TiB (titanium monoboride) (space group Pnma, no. 62) by r2SCAN meta-GGA -> shear modulus G 202 GPa, elastic modulus (E) 462 GPa [expt.: Young's modulus 467 GPa]
InCr2W2O3F9 (space group R32, no. 155) by r2SCAN+U -> shear modulus G 34 GPa, elastic modulus (E) 89 GPa
Li7VAl7Si8 (space group F-43m) by r2SCAN meta-GGA -> shear modulus G 46 GPa, elastic modulus (E) 113 GPa
ScRhB (space group P2/m, no. 10) by r2SCAN meta-GGA -> shear modulus G 103 GPa, elastic modulus (E) 260 GPa
ordered Zr0.5Ti0.5O2 (space group P2_1/c, no. 14) by r2SCAN meta-GGA -> shear modulus G 77 GPa, elastic modulus (E) 195 GPa [expt.: Zr0.5Ti0.5O2 (alloy, Pbcn): Young's modulus 161 GPa (impulse excitation on ceramics of several porosities)]
Mn2Be (space group I4/mcm) by DFT (PBEsol) -> shear modulus G 152 GPa, elastic modulus (E) 381 GPa
Ga2AlAs3 (space group Cc, no. 9) by r2SCAN meta-GGA -> shear modulus G 47 GPa, elastic modulus (E) 116 GPa
NiAl2GeO6 (space group R3, no. 146) by r2SCAN+U -> shear modulus G 135 GPa, elastic modulus (E) 341 GPa
Hf3Ta3Bi2 (space group R32, no. 155) by r2SCAN meta-GGA -> shear modulus G 23 GPa, elastic modulus (E) 65 GPa
MnNb4Te4 (space group P4/m) by r2SCAN meta-GGA -> shear modulus G 9 GPa, elastic modulus (E) 22 GPa
ordered FeGa0.5Al0.5 (space group I4/mmm, no. 139) by r2SCAN meta-GGA -> shear modulus G 79 GPa, elastic modulus (E) 198 GPa
CuP2O6 (copper metaphosphate) (space group C2/c, no. 15) by r2SCAN meta-GGA -> shear modulus G 32 GPa, elastic modulus (E) 81 GPa